Formula & Symmetry & System & Functional & Volume [Å3/atom] & observed \\
\hline
Mg$_{2}$CuSn & P4/mmm & - & PET-MAD-S 1.6 (machine-learned potential) & 19 & - \\
InBiS$_{2}$ & C2/m & at a pressure of 2 GPa & SevenNet-l3i5 (machine-learned potential) & 26 & - \\
zircon-type BiVO$_{4}$ & - & (001) plane strained biaxially by +0.75% & PET-OMAD-S (machine-learned potential) & 14 & unstrained BiVO4 (I41/amd): volume 14.63 Å³/atom (diffraction) \\
ordered CsIn$_{0.5}$Ga$_{0.5}$H$_{2}$ & Amm2 & - & DFT-LDA & 22 & - \\
In2SbAlP3As & Pm & - & DFT (PBEsol) & 25 & - \\
Ba6Sr2MgCa3 & Imm2 & +1.5% uniaxial strain along [100] & HSE06 hybrid DFT & 54 & - \\
ordered Mg$_{0.5}$Cd$_{0.5}$SiSb$_{1.5}$As$_{0.5}$ & P1 & - & Hartree-Fock & 30 & - \\
hcp Ru & P6$_{3}$/mmc & under uniaxial strain of +1.5% in the [0001] direction & N12 & 14 & unstrained Ru (P63/mmc): volume 13.55 Å³/atom (diffraction) \\
ScInTe2 & C2/m & - & HSE06 hybrid DFT & 31 & - \\
Hf$_{4}$ZrN$_{4}$ & I4/m & - & DFT (PBEsol) & 13 & - \\
La4Pb3GeO4 & I4mm & - & r2SCAN meta-GGA & 24 & - \\
Ba$_{3}$Sc$_{2}$ZrSO$_{8}$ & C2/m & - & MACE-MPA-0 (machine-learned potential) & 16 & - \\
ordered MgSe$_{0.5}$Te$_{0.5}$ & P3m1 & - & HSE06 hybrid DFT & 30 & - \\
Ge$_{2}$N$_{2}$O & I4/mmm & - & PBEsol+U & 14 & Ge2N2O (Cmc21): volume 13.68 Å³/atom (diffraction) \\
Na2Pt & Fm-3m & - & r2SCAN meta-GGA & 25 & - \\
Nb$_{4}$Mo$_{3}$Pt & Pmmm & (001) plane strained biaxially by +4.5% & DFT (PBEsol) & 17 & - \\